First-principles data

Q: What does r2SCAN+D3 give for MgNb₂O₆ (Pbcn)?
A: The lattice parameter a is 14.177 angstrom, the lattice constant b is 5.691 angstrom and the c-axis length is 5.013 angstrom.
Measurements on MgNb2O6 (Pbcn) find a = 14.188, b = 5.7, c = 5.033 Å (diffraction, on the paper's own axes).

Task: estimate the OFR2 result for TlGaTe₂ (I4/mcm).
Answer: calculated direct gap Eg^dir 0.61 eV

Q: What does B3LYP give for ferroelectric NaNO₂?
A: The ΔHf is -0.88 eV/atom.
As measured, NaNO2 (Imm2) has a formation enthalpy of -358.7 kJ/mol (298 K).

Q: What does LAK give for rock-salt NbC?
A: The vL is 8.76 km/s, the transverse sound velocity is 5.27 km/s and the Debye temperature is 767 K.
As measured, NbC (Fm-3m) has a Debye temperature of 790 K (calorimetric, T³ term of the low-temperature heat capacity).

Q: What does SCAN give for MnPS3 (C2/m) (remark: in its own antiferromagnetic order)?
A: The total magnetic moment per atom is 0.00 μB/atom.

Q: What does RPBE give for α-Na₂MoO₄ (remark: of the electrons alone, at long wavelengths)?
A: The real part of the refractive index is 1.66 and the birefringence is 0.000.
As measured, Na2MoO4 (Fd-3m) has a refractive index of 1.714.

Task: estimate the r2SCANh result for Ti₂InC MAX phase.
Answer: isotropic shear modulus 111 GPa, polycrystalline elastic modulus E 265 GPa, Poisson's ratio (polycrystalline average) 0.192, C11 320 GPa, C12 74.4 GPa and C13 57.5 GPa

Task: estimate the r2SCAN+rVV10 result for skutterudite PrRu₄P₁₂.
Answer: isotropic shear modulus 112 GPa, polycrystalline elastic modulus E 278 GPa, Poisson's ratio (polycrystalline average) 0.240, C11 325 GPa, C12 105 GPa and C13 105 GPa

Q: What does HSE06 give for RbSn₂Br₅ (I4/mcm)?
A: The calculated direct gap Eg^dir is 3.34 eV.
When it is measured, the optical gap is 3.08 eV (powder, 295 K, diffuse reflectance).

Q: What does vdW-DF-cx give for NbSe₃ (P2₁/m)?
A: The lattice parameter a is 9.986 angstrom, the lattice constant b is 3.463 angstrom, the c-axis length is 15.461 angstrom and the unit cell parameter beta is 108.15 degrees.

Task: estimate the AM05 result for IrSn₂ (Fm-3m).
Answer: lattice parameter a 6.336 angstrom
In the lab, it shows a = 6.338 Å (fluorite type).

Task: estimate the G0W0@HSE06 result for β-Ga2O3 (C2/m) (on the r2SCAN structure).
Answer: calculated direct gap Eg^dir 5.43 eV
Experiment gives it a smallest direct gap of 4.9 eV (β, ARPES).

Q: What does revPBE give for Nb2SnC MAX phase (P63/mmc)?
A: The isotropic shear modulus is 78.7 GPa, the polycrystalline elastic modulus E is 202 GPa, the Poisson's ratio (polycrystalline average) is 0.283, the C11 is 250 GPa, the C12 is 94.0 GPa and the C13 is 117 GPa.
In experiments on it, the Young's modulus is 216 GPa.

Task: estimate the r2SCANh result for La₄InSbS₉ (P4₁2₁2).
Answer: calculated bandgap 3.27 eV
As measured, it has an optical gap of 2.07 eV.

Q: What does rev-vdW-DF2 give for FeV₂O₄ (Fd-3m)?
A: The isotropic shear modulus is 43.6 GPa, the polycrystalline elastic modulus E is 121 GPa, the Poisson's ratio (polycrystalline average) is 0.393, the C11 is 234 GPa, the C12 is 167 GPa and the C13 is 167 GPa.

Task: estimate the PBE result for NaClO3 (P213).
Answer: high-frequency dielectric constant 2.33
As measured, it has an electronic permittivity of 2.26 (square of refractive index, labelled sodium D line).

Q: What does PET-OMat, Reuss's bound at 300 K, on a structure that the potential relaxed and DFT didn't give for bcc Li?
A: The B0 is 12 GPa.
In experiments on it, the bulk modulus is 11.1 GPa (293 K).

Q: What does PBE give for spinel ZnGa2O4 (Fd-3m)?
A: The ΔHf is -1.75 eV/atom.

Q: What does PBE give for pyrochlore Y₂Ti₂O₇ (Fd-3m) (remark: without LO-TO splitting)?
A: The ω_max(Γ) is 750 cm^-1.

Q: What does r2SCANh give for Heusler Co₂TiSn (Fm-3m)?
A: The lattice parameter a is 6.066 angstrom.
As measured, it has a = 6.077 Å (Heusler).

Task: estimate the SCAN result for RhSb3 (Im-3).
Answer: C33 201 GPa, C44 53.2 GPa and C66 53.2 GPa

Q: What does HSEsol give for rhombohedral KIO₃ (R3m) (remark: of the electrons alone, at long wavelengths)?
A: The real part of the refractive index is 1.82 and the birefringence is 0.139.
As measured, KIO3 (triclinic, P1) has a refractive index of 1.8317 (single crystal, at 589 nm, middle principal value, 298 K).

Q: What does PBE+D3 give for ZnAl₂O₄ spinel (Fd-3m) (remark: the highest polar mode's)?
A: The long-wavelength transverse optical (TO) phonon frequency is 641 cm^-1.

Q: What does rev-vdW-DF2 give for BaHgSe₂ (Pmc2₁)?
A: The calculated direct gap Eg^dir is 0.88 eV.
When BaHgSe2 (Pmc21) is measured, the band gap is 1.56 eV (optical diffuse reflectance spectroscopy).

Q: What does B3LYP give for Ba₉SrTi₁₀O₃₀ (P4)?
A: The high-frequency dielectric constant is 4.72.

Task: estimate the r2SCAN+D3 result for ZnO.
Answer: ω_max(Γ) with LO-TO splitting 574 cm^-1
When it is measured, the zone-centre LO phonon is 590 cm⁻¹ (wurtzite, single crystal, 298 K, E1, Raman scattering).

Q: What does vdW-DF3-opt2 give for YAg (Pm-3m)?
A: The lattice parameter a is 3.604 angstrom.
As measured, it has a = 3.619 Å (300 K).

Q: What does vdW-DF3-opt2 give for LuFeO₃ orthoferrite?
A: The lattice parameter a is 5.588 angstrom, the lattice constant b is 7.522 angstrom and the c-axis length is 5.168 angstrom.
Measurements on it find a = 5.215, b = 5.554, c = 7.564 Å (orthorhombic perovskite, Pbnm setting, powder XRD, on the paper's own axes).

Q: What does HSE06+D3 give for CaWO₄ (I4₁/a)?
A: The ΔHf is -2.68 eV/atom.
Measurements on CaWO4 (I41/a) find a formation enthalpy of -1645.2 kJ/mol, or -2.8419 eV/atom (scheelite, 298.15 K).

Q: What does HSEsol give for scheelite-type PbMoO₄?
A: The calculated direct gap Eg^dir is 3.89 eV.

Task: estimate the r2SCAN0 result for RbC8 (Fddd).
Answer: Debye temperature 764 K
When it is measured, the Debye temperature is 361.9 K (calorimetric, low-temperature calorimetry).

Q: What does LAK give for HgIn₂Se₄ (I-4) (using the r2SCAN-rVV10 relaxed structure)?
A: The calculated bandgap is 1.31 eV.
As measured, HgIn2Se4 (I-4) has a band gap of 1.45 eV.